Calculated properties

At the RPBE level, the (001) surface of RhIrP (space group P4$_{2}$/mmc) shows an E$_{ads}$(H) from RPBE of -0.46 eV, an E$_{ads}$(S) from RPBE of -1.94 eV and a difference in energy of adsorption (H minus S) at the GGA-RPBE level of 1.48 eV.
According to r2SCAN+rVV10, the (132) surface of Ga5AlSb5As (space group Pmm2) has a γ$_{surf}$ of 0.72 J m⁻².
According to HSE06+TS (on r2SCAN+rVV10's structures), BeSO4 (space group R-3) (scheme: MBD-FI, parts: layers) has a HSE06+TS exfoliation energy of 15.6 meV/Å^2.
At the r2SCAN level, the (213) surface of Pd$_{2}$CuGa (space group I4/mmm) shows a γ$_{surf}$ of 1.56 J m⁻².
According to r2SCAN, Ca$_{4}$Al$_{2}$Si$_{2}$O$_{11}$ (space group C2) has a formation energy of -3.29 eV atom⁻¹.
According to r2SCAN+rVV10, Cs$_{2}$NdDySe$_{2}$S$_{2}$ (space group Pm) has a density of 5.27 g/cm³ and a decomposition energy ΔE$_{d}$ (compound minus competing phases) of 19 meV per atom.
According to r2SCAN, Al2GeTe (space group P3m1) has a formation energy of -0.10 eV atom⁻¹.
According to r2SCAN, a He interstitial defect in Y$_{4}$Zr$_{5}$W$_{2}$C$_{8}$ (space group C2/m) has a single-atom helium binding energy in the host of -0.67 eV, a lattice volume expansion due to a single helium interstitial of 2.3 Å^3 and a change in total magnetic moment of the cell on adding one He atom of 0.00 μ_B.
At the r2SCAN level, a H interstitial defect in TaCoGe (space group F$\bar{4}$3m) (remark: in a cell of 12 atoms, may include the filling of a band) shows a single-atom hydrogen binding energy in the host of -1.48 eV.
According to r2SCAN, Mn$_{3}$FeSb$_{4}$ (space group P$\bar{3}$m1) has a mean atomic volume of 21.1 Å^3/atom.
According to r2SCAN, LaPd$_{5}$Hg$_{4}$ (space group Cmmm) has a mean atomic volume of 19.2 Å^3/atom.
At the r2SCAN+rVV10 level, HgZn$_{2}$Be$_{2}$S$_{5}$ (space group P2$_{1}$) shows a formation energy of -0.91 eV atom⁻¹.
According to r2SCAN, V$_{2}$W$_{2}$O$_{11}$ (space group Pbam) has a mean atomic volume of 14.5 Å^3/atom.
At the r2SCAN+U level, MnPO$_{4}$ (space group C2/c) shows a mean atomic volume of 11.0 Å^3/atom.
Experiment gives BeTe (F-43m) a band gap of 2.8 eV. According to r2SCANh, wurtzite BeTe (space group P6$_{3}$mc) has a calculated E$_{g}$ of 3.04 eV.
At the r2SCAN level, CaLaRuSn (space group Pnma) shows a density of 6.25 g/cm³, a cohesive energy of 4.35 eV atom⁻¹ and a N(E$_{F}$) of 0.726 per eV per atom.
At the r2SCAN level, La2Sc2SnGeO (space group C2/m) shows a mean atomic volume of 23.2 Å^3/atom.
According to r2SCAN, KPtSi (space group P6$_{3}$/mmc) has a K$_{0}$ of 56 GPa.
At the PBEsol level, NaTi$_{2}$Ta$_{2}$N$_{5}$ (space group C2/m) shows a formation energy of -1.37 eV atom⁻¹.
According to r2SCAN+rVV10, NaLiSr$_{4}$BiAsTe$_{2}$ (space group Pmmn) has a density of 4.82 g/cm³, a decomposition energy ΔE$_{d}$ (compound minus competing phases) of 55 meV per atom and a cohesive energy of 3.52 eV atom⁻¹.
At the r2SCAN level, LuMg$_{2}$SbO$_{6}$ (space group R$\bar{3}$) shows a K$_{0}$ of 152 GPa.
At the r2SCAN level, the (20$\bar{1}$) surface of Sm$_{4}$Be$_{2}$Al$_{2}$O$_{11}$ (space group C2) (remark: 4f levels left out) shows an ionization potential of 5.08 eV.
At the r2SCAN level, Ti32Ge16O (space group P-6m2) (no spin) shows a formation energy of -0.62 eV atom⁻¹.
According to r2SCAN, LiSbS$_{2}$ (space group Pnma) has a rigidity modulus of 16 GPa and an elastic modulus (E) of 42 GPa.
In experiments on Ta3N5 (Cmcm), the formation enthalpy is -849.8 kJ/mol, or -1.101 eV/atom (powder, high-temperature oxide melt drop solution calorimetry). According to r2SCAN, orthorhombic Ta$_{3}$N$_{5}$ has a formation energy of -1.27 eV atom⁻¹.
At the PBEsol level, Ge$_{3}$Nb$_{14}$N$_{12}$ (space group P$\bar{6}$m2) shows a density of 8.38 g/cm³, a decomposition energy ΔE$_{d}$ (compound minus competing phases) of 84 meV per atom and a N(E$_{F}$) of 0.32 per eV per atom.
According to r2SCAN, AuAlO$_{2}$ (space group R$\bar{3}$m) has a hydrogenic donor ionization energy E$_{D}$ of 72.4 meV, an effective donor Bohr radius a$_{D}$ of 8.2 angstrom and an ε$_{static}$ (point-charge screening) of 11.7.
At the r2SCAN+rVV10 level, RaHgTe$_{2}$ (space group I4/mcm) (elements: metals) shows a formation energy of the most stable exchange antisite pair of 1.93 eV.
At the DD-RSH-CAM with spin-orbit coupling level, Tl$_{3}$SrHgTa$_{3}$O$_{14}$ (space group R$\bar{3}$m) shows a calculated lowest direct band-to-band transition energy minus band gap in DD-RSH-CAM of 0.20 eV.
At the r2SCAN level, BaPd$_{2}$Pt$_{6}$HgSi$_{8}$ (space group P1) shows a mean atomic volume of 18.1 Å^3/atom.
According to r2SCAN+rVV10, the (110) surface of InGaAs2 (space group Pna21) has a γ$_{surf}$ of 0.69 J m⁻².
At the r2SCAN+rVV10 level, CsRbK$_{2}$HfO$_{4}$ (space group Ima2) shows a mean atomic volume of 22.8 Å^3/atom.